{"compound": "indium gallium sulfide InGaS₃", "space_group": "Cmc2₁", "method": "r2SCAN+rVV10", "formation energy [eV/atom]": -0.8}
{"compound": "U2NiC3", "space_group": "Pnma", "system": "(102) surface", "method": "r²SCAN", "work function [eV]": 3.5}
{"compound": "Ta2NbRe", "space_group": "Fm-3m", "method": "r²SCAN", "bulk modulus [GPa]": 243}
{"compound": "Mn3V2O8", "space_group": "Cmce", "system": "(110) surface", "method": "the study of adsorption in HSE06 (starting from r2SCAN's structures)", "adsorption energy of H by HSE06 [eV]": -0.38}
{"compound": "dithallium tritelluride (Tl₂Te₃)", "space_group": "C2/c", "method": "r2SCAN+rVV10", "volume [Å³/atom]": 33, "experiment": "Tl2Te3 (Cc): volume = 32.91 Å³/atom (diffraction)"}
{"compound": "HfTi2N2", "space_group": "Immm", "system": "(105) surface", "method": "r2SCAN+rVV10", "work function [eV]": 3.2}
{"compound": "Cu₃AsSeS₃", "space_group": "Cm", "system": "(221) surface plane", "method": "r²SCAN", "surface energy [J/m2]": 0.3}
{"compound": "bismuth gallium oxide BiGaO₂", "space_group": "P6₃/mmc", "system": "(10-10) surface plane", "method": "RPBE", "adsorption energy of NH3 by RPBE [eV]": -0.42}
{"compound": "Mg-Au-Zn compound Mg₈Au₆Zn", "space_group": "R-3", "method": "r²SCAN", "formation energy [eV/atom]": -0.5}
{"compound": "La-Mg-Ag compound La₄Mg₃Ag₁₀", "space_group": "Cmce", "method": "r²SCAN", "density [g/cm³]": 7.35, "energy above competing phases [meV/atom]": -4, "cohesive energy [eV/atom]": 3.20, "states at Fermi level [per eV per atom]": 0.60}
{"compound": "nickel niobium sulfide NiNb₄S₈", "space_group": "P6₃/mmc", "method": "r²SCAN", "shear modulus [GPa]": 58, "Young's modulus [GPa]": 140}
{"compound": "calcium zinc silicide Ca₂Zn₅Si", "space_group": "Cmcm", "system": "(150) surface plane", "method": "r²SCAN", "surface energy [J/m2]": 0.9}